C6H12N2O7P2 (P-1): theory against experiment

Volume: measured: 9.36 Å³/atom (293 K, diffraction) | calculated: r²SCAN+rVV10 9.02 Å³/atom